[PET-OMat-S (machine-learned potential)] trigonal ordered CdS0.75Se0.25 [#156], neutral sulfur antisite on the selenium site, 32-atom cell, from the pure elements: E_form = -0.08 eV
[LDA] Hf2TeSe3 [P3m1]: density of electronic states g(E) within roughly 0.4 eV on either side of the Fermi level = 0.198 states/eV per atom
[LDA] monoclinic Sn3Ge6Se2S4Te3 [#8]: electron band mass = 0.21 m_0
[MACE-MPA-0+D3(BJ) (machine-learned potential)] trigonal GeSSe [#156], sheet, 1 layer: formation energy per atom = -0.15 eV atom⁻¹
[PBE+D3] monoclinic CaCdCl4 [#12]: modulus of rigidity (Hill average) = 10.16 GPa, VRH-averaged elastic modulus E = 26.26 GPa
[PBE] trigonal ordered Ga0.5Al0.5P [#156], (11-20)-oriented surface, 5.8 Å film: electron affinity = 4.56 eV
[rSCAN] tetragonal ordered YTiGe0.5Si0.5 [#99], neutral titanium antisite on the yttrium site (next to 1 Ge, 4 Si and 4 Ti), 24-atom cell: density of electronic states g(E) within roughly 0.4 eV on either side of the Fermi level = 0.871 states/eV per atom
[LDA] WN, (11-20) film, about 7 Å thick, with Mo for the outermost W: density of electronic states g(E) within roughly 0.2 eV on either side of the Fermi level = 0.572 states/eV per atom
[LDA] monoclinic In3Ga3Se2Te4 [#8] (remark: doubtful: it includes the strain energy of another functional's geometry): formation energy per atom = -0.36 eV atom⁻¹
[PBEsol] inverse perovskite Ti3InC, magnesium replacing indium, 25% Mg: lattice parameter a = 4.203 Å, average nearest-neighbor distance at the 12-coordinate dopant site = 2.976 Å, relative change in volume per atom = 0.246 %
[PBE] cubic CrFeCoSi [#216], neutral missing chromium atom, 32-atom cell (remark: doubtful): average nearest-neighbor outward relaxation at the defect site = -0.095 Å, maximum host-atom displacement = 0.139 Å
[PBEsol] rhombohedral In5Sb4Bi [#160], (11-20)-oriented surface, 7.0 Å film: valence band maximum below the vacuum level = 4.51 eV
[MACE-MPA-0 (machine-learned potential)] tetragonal Li2CaGeO4 [#121], (100)-oriented surface, 10.3 Å film: surface energy per unit area = 0.96 J m-2
[PBE0@PBE] rhombohedral ordered In0.5Ga0.5S0.5Se0.5 [#160], sheet, 2 layers (remark: doubtful): valence band maximum below the vacuum level = 6.96 eV
[HSE06] cubic GaAs: theoretical widest band gap in the vicinity of the Fermi level = 1.083 eV, theoretical ε(lowest unoccupied) − ε(highest occupied) = 1.083 eV [experimental value: band gap = 1.42 eV (sphalerite, 298 K)]
[PBE] orthorhombic NbTiGe2 [#65], (010)-oriented surface, 7.2 Å film: density of electronic states g(E) within roughly 0.2 eV on either side of the Fermi level = 0.771 states/eV per atom
[PBEsol] tetragonal LiGaO2 [#92], (001)-oriented surface, 4.8 Å film: surface energy per unit area = 1.44 J m-2
[r2SCAN] monoclinic K8Ag2Au2Bi3Sb [#8]: directionally averaged hole effective mass (harmonic mean) = 1.240 m_0
[LDA] orthorhombic Nb2W3Mo2 [#42], tantalum replacing molybdenum (site 1 of 2), 25% Ta: density of electronic states g(E) within roughly 0.4 eV on either side of the Fermi level = 0.596 states/eV per atom
[PBE] defect chalcopyrite CdAl2Te4 [I-4], neutral Al-on-Cd antisite, 35-atom cell, from the pure elements (remark: doubtful): E_form = 1.02 eV
[PBE] GaAlS3 [C2/m], (001) surface, 20.6 Å film: surface energy per unit area = 0.56 J m-2
[HSE06] phenacite-type Ge3N4, (0001)-oriented surface, 7.8 Å film: theoretical VBM–CBM gap = 1.80 eV
[PBEsol] trigonal InBNP [#156], tin replacing phosphorus, 11.1% Sn: theoretical ε(lowest unoccupied) − ε(highest occupied) = 0.000 eV
[LDA] orthorhombic ZrTiN [#65] (remark: doubtful: it includes the strain energy of another functional's geometry): formation energy per atom = -1.69 eV atom⁻¹
[PBEsol] cubic Hf3InN4 [#221]: theoretical VBM–CBM gap = 0.00 eV
[PBE] wurtzite CdTe [P63mc], neutral Cd-on-Te antisite, 36-atom cell: theoretical widest band gap in the vicinity of the Fermi level = 0.925 eV, theoretical ε(lowest unoccupied) − ε(highest occupied) = 0.000 eV [experimental value: CdTe (P63mc): band gap = 1.47 eV (film, UV-Vis absorption)]
[r²SCAN+rVV10] B19 MoIr [#51], (100)-oriented surface, 6.7 Å film (remark: doubtful: it includes the strain energy of another functional's geometry): surface energy per unit area = 3.14 J m-2
[PET-OMAD-S (machine-learned potential)] K2Mg3Ga3 [R3m], neutral Mg vacancy (next to 4 Ga, 4 K and 6 Mg), 32-atom cell, from the pure elements: E_form = -0.07 eV
[MACE-MPA-0 (machine-learned potential)] trigonal ordered InP0.25As0.75 [#156], neutral arsenic antisite on the phosphorus site, 32-atom cell, from the pure elements: E_form = -0.10 eV
[PBEsol] tetragonal SrHF [#119], selenium replacing fluorine, under +0.75% of biaxial strain in the (001) plane, 1 in 8: lattice parameter a = 4.112 Å, c-axis lattice parameter = 6.024 Å, average nearest-neighbor distance at the 4-coordinate dopant site = 2.757 Å, relative change in volume per atom = 5.161 %
[PBEsol] monoclinic ordered Sc0.5In0.5N [#10], carbon replacing nitrogen (site 3 of 4), 1 in 12 (remark: doubtful): total magnetization of the cell = 0.130 Bohr magnetons, largest local spin magnetic moment μ_spin = 0.043 Bohr magnetons
[PBE0@PBE] monoclinic Sn3PtSe8 [#12], sheet, 1 layer: valence band maximum below the vacuum level = 6.67 eV